Computed values

[HSE06+D3] C₄H₄N₈ (space group P2₁/c), P = 1 GPa: volume = 9.8 Å³/atom; vs experiment: C4H4N8 (P21/c) at ambient pressure: volume = 10.39 Å³/atom (93 K, diffraction)
[HSE06] 4H-zinc sulfide, -2% uniaxial deformation along [1-100]: lattice constant a = 3.785 Å, lattice constant c = 12.57 Å, density = 4.096 g/cm³, mean distance to the nearest neighbour = 2.335 Å, shortest distance from Zn to its first shell of neighbours = 2.334 Å, longest distance from Zn to its first shell of neighbours = 2.348 Å; vs experiment: unstrained ZnS (4H, P63mc): a = 3.814, c = 12.46 Å; unstrained ZnS (β, hexagonal 6mm, P63mc): density = 4.1 g/cm³ (single crystal)
[SevenNet-l3i5 (machine-learned potential)] Cu₄Ti₃ (space group I4/mmm): energy of formation = -0.15 eV/atom; vs experiment: formation enthalpy = -68 kJ/mol (calorimetry)
[PBEsol] SrAu3Pb (space group P4/nmm) (remark: without LO-TO splitting): top optical phonon = 176 cm-1
[PBEsol] Ni₉Fe₂Cr (space group P4/mmm): density of states within about 0.4 eV of the Fermi level = 1.040 states/eV per atom, spin polarisation near the Fermi level = -12.42 %, largest spin moment on one atom = 2.894 μB, magnetocrystalline anisotropy (positive for an easy axis) = 0.023 meV/atom, magnetocrystalline anisotropy per volume (positive for an easy axis) = 0.347 MJ/m³, orbital moment of the most magnetic element = 0.056 μB
[vdW-DF-cx] Ru₂ScKO₆ (space group P4/mmm), P = 3 GPa: density of states within about 0.2 eV of the Fermi level = 0.608 states/eV per atom
[vdW-DF-cx] MoW₂ZrSi₄ (space group C2/m): density of states within about 0.2 eV of the Fermi level = 0.569 states/eV per atom
[PBEsol] Ba2PbMnO6 (space group P-3m1), spins parallel: net moment = 0.30 μB/atom
[PBEsol] ZnAu₅Na (space group I-4m2): volume = 18.2 Å³/atom
[PBEsol] Ga2AlN2P (space group Imm2): transverse speed of sound in a polycrystal = 4.158 km/s, elastic Debye temperature = 575.5 K
[PET-MAD-S 1.6 (machine-learned potential)] HfBaSe₃ (space group Amm2) (remark: doubtful: the cell is unstable against strain in DFT): bulk modulus = 65 GPa
[r²SCAN+D3(BJ)] AlPSe (space group P2₁/m): bulk modulus = 23 GPa